{"compound": "ScHfZr3", "space_group": "Cm", "method": "rev-vdW-DF2", "E_f [eV atom⁻¹]": 0.02}
{"compound": "yttrium lead tin oxide (Y2PbSnO6)", "space_group": "#148", "system": "at the lattice parameters of La2PbSnO6", "method": "PBEsol", "theoretical smallest direct gap [eV]": 2.928}
{"compound": "TaMo2", "space_group": "Fd-3m", "method": "SOGGA", "bulk modulus B_0 [GPa]": 256}
{"compound": "Ca2MgO3", "space_group": "P-3m1", "method": "SevenNet-0 (machine-learned potential)", "wavenumber of the lowest-lying optical phonon at the Brillouin zone centre (negative if imaginary) [1/cm]": 150.1}
{"compound": "intermetallic MoAu6Al", "space_group": "#123", "method": "PBEsol", "remark": "not the ground state", "wavenumber of the lowest-lying optical phonon at the Brillouin zone centre (negative if imaginary) [1/cm]": 40.87}
{"compound": "rocksalt cadmium monosulfide", "system": "biaxial ε_∥ = +3%, (111) plane", "expt.": "unstrained CdS (P63mc): band gap = 2.45 eV (298 K)", "method": "HSE06", "theoretical electronic band gap [eV]": 1.11}
{"compound": "Nb2RuAg", "space_group": "P4/mmm", "method": "PET-OMat-S (machine-learned potential)", "E_f [eV atom⁻¹]": 0.11}
{"compound": "intermetallic Ti2Ru3RhAl2", "space_group": "#119", "method": "PET-MAD-S 1.6 (machine-learned potential)", "atomic volume [Å^3/atom]": 13.9}
{"compound": "intermetallic LiZrIn6", "space_group": "#123", "method": "optB88-vdW", "remark": "doubtful: it includes the strain energy of another functional's geometry", "E_f [eV atom⁻¹]": -0.14}
{"compound": "RaMg2S2O", "space_group": "#71", "method": "LDA", "remark": "doubtful", "electron effective mass [m_e]": 0.26}
{"compound": "ScTe (scandium monotelluride)", "space_group": "#187", "method": "HSE12+SOC", "D(E) averaged from about 0.2 eV below to about 0.2 eV above E_F [states/eV per atom]": 0.914, "mean carrier speed at the Fermi energy [10⁵ m/s]": 3.878}
{"compound": "KLaTi2O6", "space_group": "C2/m", "method": "PBEsol", "bulk modulus B_0 [GPa]": 102}
{"compound": "KBiSSe", "space_group": "R3m", "method": "LMBJ", "theoretical electronic band gap [eV]": 2.02}
{"compound": "intermetallic LuCu4In", "space_group": "#216", "system": "biaxial ε_∥ = +2.4%, (001) plane", "method": "HSE06", "theoretical electronic band gap [eV]": 0.00}
{"compound": "intermetallic Rh7In", "space_group": "#225", "method": "TM", "E_f [eV atom⁻¹]": -0.10}
{"compound": "cubic Laves phase YbCo2", "system": "biaxial ε_∥ = +2%, (001) plane", "method": "r²SCAN", "D(E) averaged from about 0.2 eV below to about 0.2 eV above E_F [states/eV per atom]": 1.482, "spin polarization ratio near the Fermi energy [%]": -81.33, "highest spin moment of any atom [Bohr magnetons]": 1.719, "E_strain [meV/atom]": -2.728, "average in-plane stress (σ_xx + σ_yy)/2 (tensile > 0) [GPa]": -0.161}
{"compound": "rubidium platinum telluride (Rb2Pt3Te4)", "space_group": "#69", "method": "mTASK", "theoretical electronic band gap [eV]": 1.53}
{"compound": "SrGeNb2O8", "space_group": "C2/m", "system": "-2% biaxial strain in the (001) plane", "method": "PBEsol", "remark": "without LO-TO splitting", "highest phonon wavenumber at q = 0 (without LO–TO splitting) [1/cm]": 897}
{"compound": "Cs2LiAlCl6", "space_group": "P-3m1", "method": "HSEsol", "theoretical smallest direct gap [eV]": 6.054}
{"compound": "RbMgBi", "space_group": "P4/nmm", "method": "PET-OMat-S (machine-learned potential)", "bulk modulus B_0 [GPa]": 18}
{"compound": "intermetallic WV4", "space_group": "#2", "method": "r²SCAN", "lattice constant a [Å]": 3.029, "unit-cell parameter b [Å]": 5.001, "unit cell dimension c [Å]": 4.996, "density [g/cm³]": 9.345, "mean NN distance [Å]": 2.596, "mean bond length at the W site for 8-fold coordination [Å]": 2.622}
{"compound": "K2Li2ThO4", "space_group": "C2/m", "method": "PBEsol", "theoretical smallest direct gap [eV]": 3.070}
{"compound": "Fr2LuAgI2Br4", "space_group": "#139", "method": "r²SCAN", "theoretical electronic band gap [eV]": 3.10}
{"compound": "anhydrite (CaSO4)", "space_group": "Cmcm", "system": "-1.6% uniaxial strain along [100]", "expt.": "unstrained CaSO4 (Cmcm): volume = 12.72 Å³/atom (diffraction)", "method": "PET-OMat-S (machine-learned potential)", "atomic volume [Å^3/atom]": 13.1}